Calculated properties

InPS<sub>3</sub> (Immm, #71) | DFT-PBEsol (remark: without LO-TO splitting) | highest-frequency Γ mode without LO–TO splitting 625 cm^-1
CsCoS<sub>2</sub> (Immm, #71), uniaxial strain ∥ [001]: -3.6%, transverse dimensions constant | DFT-r2SCAN (remark: without LO-TO splitting) | highest-frequency Γ mode without LO–TO splitting 400 cm^-1
Hf2WIn (P4/mmm) | DFT-HSE06 | density of states within about 0.2 eV of the Fermi energy 0.365 states/eV per atom | mean Fermi velocity ⟨v<sub>F</sub>⟩ 5.840 10⁵ m/s
Y2NiCuC (P4/mmm) | DFT (LDA) | density of states within about 0.2 eV of the Fermi energy 0.599 states/eV per atom
Pb<sub>2</sub>SbAsO<sub>4</sub>I<sub>2</sub> (Amm2, #38) | evGW0@r²SCAN | calculated band gap 2.8 eV
Co<sub>3</sub>CuAl<sub>2</sub> (P4mm, #99), (001) in-plane biaxial strain of +3%, no out-of-plane cell relaxation | DFT-r2SCAN | density of states within about 0.2 eV of the Fermi energy 0.734 states/eV per atom | spin polarization ratio near the Fermi energy -55.05 % | largest local spin magnetic moment μ<sub>spin</sub> 1.797 μB | elastic strain energy 15.45 meV per atom | mean in-plane stress σ<sub>∥</sub> (positive = tensile) 7.339 GPa
Cd<sub>2</sub>Sc<sub>3</sub>InO<sub>8</sub> (R-3m, #166) | DFT-r2SCAN | calculated minimum direct energy gap 3.066 eV
Li<sub>2</sub>MgPbSe<sub>4</sub> (I-4, #82) | SevenNet-l3i5 (machine-learned potential) | average volume per atom 28 Å3/atom
ordered Rb<sub>2</sub>Te<sub>0.5</sub>Se<sub>0.5</sub> (P4/mmm, #123) | DFT-r2SCAN | m<sub>e</sub>* 0.33 m_e
ordered Mg<sub>0.5</sub>Zn<sub>0.5</sub>Te (I-42d, #122), biaxial ε<sub>∥</sub> = +0.5%, (110) plane | DFT-HSE06 | calculated minimum direct energy gap 2.642 eV | elastic strain energy 0.359 meV per atom | mean in-plane stress σ<sub>∥</sub> (positive = tensile) 0.366 GPa
MgAl<sub>2</sub>Se<sub>4</sub> spinel | AM05 | average volume per atom 22 Å3/atom
LaMg<sub>2</sub>Cu<sub>2</sub> (I4/mmm, #139) | DFT-r2SCAN (remark: without LO-TO splitting) | highest-frequency Γ mode without LO–TO splitting 304 cm^-1
Nb<sub>2</sub>Mo<sub>3</sub> (R-3m, #166), under 4 GPa | DFT-PBEsol | average volume per atom 16 Å3/atom
Sc3SiSe2 (Immm) | DFT-r2SCAN | density of states within about 0.4 eV of the Fermi energy 0.347 states/eV per atom
HfNb<sub>2</sub>Au (P4/mmm, #123) | DFT-HSE06 | formation energy from the elements 0.0 eV per atom
Ga<sub>2</sub>AlPAs<sub>2</sub> (I-4m2, #119), under 1 GPa | SCAN+rVV10 | average volume per atom 22 Å3/atom
ordered In<sub>0.5</sub>Ga<sub>0.5</sub> (P-6m2, #187) | DFT-r2SCAN | density of states within about 0.2 eV of the Fermi energy 0.427 states/eV per atom | mean Fermi velocity ⟨v<sub>F</sub>⟩ 14.52 10⁵ m/s
MoP (P-6m2, #187) | AM05 | average volume per atom 14 Å3/atom [measured: volume 14.35 Å³/atom (diffraction)]
MgY4Se7 (Cm), +2% uniaxial strain along [010] | DFT-HSE06 | calculated band gap 1.4 eV
Nb<sub>6</sub>C<sub>2</sub>ON<sub>3</sub> (Cm, #8) | DFT-HSE06 | formation energy from the elements -1.1 eV per atom
SrCaCdGa (F-43m, #216) | HSEsol | density of states within about 0.2 eV of the Fermi energy 0.488 states/eV per atom | mean Fermi velocity ⟨v<sub>F</sub>⟩ 7.815 10⁵ m/s | G<sub>VRH</sub> 21.08 GPa | isotropic Young's modulus in the Voigt–Reuss–Hill (VRH) scheme 52.60 GPa | C<sub>11</sub> 49.18 GPa | C<sub>12</sub> 27.56 GPa
Li<sub>3</sub>VO<sub>4</sub> (P-43m, #215) | PET-OMat-S (machine-learned potential) | lattice thermal conductivity at 300 K, averaged over x, y and z 15.45 W/(m K) | lattice thermal conductivity (κ<sub>xx</sub> + κ<sub>yy</sub> + κ<sub>zz</sub>)/3 at 300 K with one isotope per element 15.65 W/(m K)
CoF₆Ir (No. 148), at 3 GPa | HISS | total magnetic moment per atom 0.5 Bohr magnetons per atom
TiAgAl (P6<sub>3</sub>/mmc, #194) | DFT-HSE06 | average volume per atom 17 Å3/atom